Calculations on the (40-1) Fe2CoAl8 surface (C2/m, No. 12) with r2SCAN meta-GGA (remark: on the first side of (40−1), next to Al and Co) yield an energy of H2's fragments side by side in r2SCAN of -1.17 eV.
Calculations on Ag2HgGeSeS3 (Pc, No. 7) with r2SCAN+rVV10 yield a density of 5.89 g/cm³, an energy above competing phases of 18 meV/atom and a cohesive energy of 3.15 eV/atom.
Calculations on Sn24O47 (Amm2, No. 38) (spin polarisation off) with HSE06 hybrid DFT yield a formation energy of -1.65 eV/atom.
Calculations on LuWO4 (Cmmm, No. 65) with r2SCAN+U yield a magnetic moment of 0.00 μB/atom.
With r2SCAN meta-GGA, we obtain for thorium oxyselenide (P4/nmm, No. 129) a volume of 19.2 Å³/atom. In the lab, it shows a volume of 19.10 Å³/atom (diffraction).
With HSE06 with spin-orbit coupling where it matters, averaged at 300 K, over all directions, we obtain for PrB2O4Cl (P-1, No. 2) (remark: without spin-orbit coupling) a mean hole mass in HSE06 of 2.60 mₑ.
Calculations on calcium bismuth tantalate (Cmc2_1, No. 36) with r2SCAN+rVV10 yield a shear modulus of 68 GPa and a Young's modulus of 162 GPa.
With a fit to the RPA's screening (on r2SCAN's bands), we obtain for ordered Mg0.5Zn0.5Se0.5S0.5 (P3m1, No. 156) an inverse range of the screening of 1.20 Å⁻¹.
Calculations on the (001) surface of Ge2Te3 (C2/m) with r2SCAN+D4 yield an ionization potential of 5.44 eV.
Calculations on orthorhombic tin selenide (Pnma, No. 62) with DD-r2SCANH with spin-orbit coupling yield a theoretical band gap of 1.11 eV. Experimentally, it has a band gap of 0.8 eV (orthorhombic layered (GeS type), single crystal, 300 K, optical reflectance).
Calculations on ordered Zr0.5Ti2.5N2 (C2/m, No. 12) with r2SCAN meta-GGA yield a volume of 11.9 Å³/atom.
With r2SCAN meta-GGA, we obtain for CuGaO2 (P21) a magnetic moment of 0.00 μB/atom.
Calculations on Mn2FeCo (F-43m, No. 216) with the study of a magnetic slab (r2SCAN) yield a rise of the most magnetic element's moment at the face of 0.37 μB.
With r2SCAN meta-GGA, we obtain for the (100) surface of Ti4VGa3 (I4/mmm) (remark: on (100), with the saddle 0.87 eV below the gas) a barrier to splitting gaseous H2O in r2SCAN of 0.00 eV.
With r2SCAN meta-GGA, we obtain for Zr3SiO8 (I-42m, No. 121) an elongation of the equilibrium shape of 1, a flatness of the equilibrium shape of 1.09, a share of the equilibrium shape on its main form of face of 29 %, a mean surface energy of the equilibrium shape of 1.52 J/m², a formation energy of a 5 nm particle of -3.407 eV per atom and a sphericity of the equilibrium shape of 0.96.
With r2SCAN+U, we obtain for a B_i center in BaDyFe4O7 (P1, No. 1) (remark: 4f moments left out) a volume that one added B atom takes up of 11.6 Å³ and a change of the cell's net moment with one B atom added of -3 μB.
Calculations on calcium orthostannate (Pbam, No. 55) with r2SCAN+rVV10 yield an electrons' distance to the next band at their edge of 1.59 eV, a holes' least distance to the next band, among the states near their edge of 0.00 eV, a hole mass in the lightest direction of 1.99 mₑ, a hole mass in the heaviest direction of 3.98 mₑ, a distance from the holes' edge to the other spin's of 0.00 eV and a holes' distance to the next band at their edge of 0.04 eV.
With r2SCAN+rVV10, we obtain for the (211) cubic barium stannate surface a surface energy of 1.65 J/m2.
With r2SCAN meta-GGA, we obtain for LuWN2 (P6_3/mmc, No. 194) a magnetic moment of 0.00 μB/atom.
Calculations on TiMo3Sb4O4F36 (P1) with r2SCAN+rVV10 yield a formation energy of -2.53 eV/atom.
With HSEsol, we obtain for Mg8Cd23GeSe32 (P-42m, No. 111) a theoretical band gap with spin-orbit coupling of 1.10 eV, a density of 5.08 g/cm³ and an energy above competing phases of 26 meV/atom.
Calculations on a V_Ge[0] center in GeNbTe6 (C2/m, No. 12) (Ge-rich regime) with r2SCAN+rVV10 yield a formation energy of 0.54 eV.
With r2SCAN+rVV10, we obtain for La6Rh3Te (P2_1/m, No. 11) a magnetic moment of 0.00 μB/atom.
With r2SCAN meta-GGA, we obtain for NaAg5 (P6/mmm, No. 191) a volume of 20.6 Å³/atom.
Calculations on SnVO4 (I41md) (ion: H, by: interstitial, directions: 3) with HSE06 (on a learned potential's structures, which DFT didn't relax again where its forces were small, with any size correction from that potential's own relaxations, and in HSE06's lattice) yield a migration barrier for interstitial H in all three directions, by HSE06 of 1.047 eV.
With HSE06+D3, we obtain for barium hexafluoroantimonate (P-1, No. 2) a theoretical least direct gap of 7.56 eV, a theoretical band gap with spin-orbit coupling of 7.57 eV, a density of 4.63 g/cm³ and an energy above competing phases of -50 meV/atom.
With HSE06 hybrid DFT, we obtain for CaGa2Te4 (Cccm, No. 66) a theoretical least direct gap of 1.22 eV and a theoretical band gap with spin-orbit coupling of 0.89 eV.
Calculations on the (20-1) Nb2PdTe6 surface (C2/m, No. 12) with r2SCAN+rVV10 yield a work function of 5.10 eV.
Calculations on SrHfO3 (Pnma) with HSE06 hybrid DFT yield a theoretical least direct gap of 5.86 eV and a theoretical band gap with spin-orbit coupling of 5.75 eV. Experimentally, SrHfO3 (Pnma) has a band gap of 6.1 eV (film, spectroscopic ellipsometry).
With r2SCAN meta-GGA, we obtain for hexagonal chromium disilicide a volume of 11.6 Å³/atom. In the lab, it shows a volume of 12.02 Å³/atom (diffraction).
Calculations on the (001) Zr5Co4Ni surface (P4/mmm, No. 123) with r2SCAN meta-GGA yield an adsorption energy of F by r2SCAN of -2.632 eV.
Calculations on dicalcium silicate (Fd-3m, No. 227) with r2SCAN meta-GGA yield a magnetic moment of 0.00 μB/atom.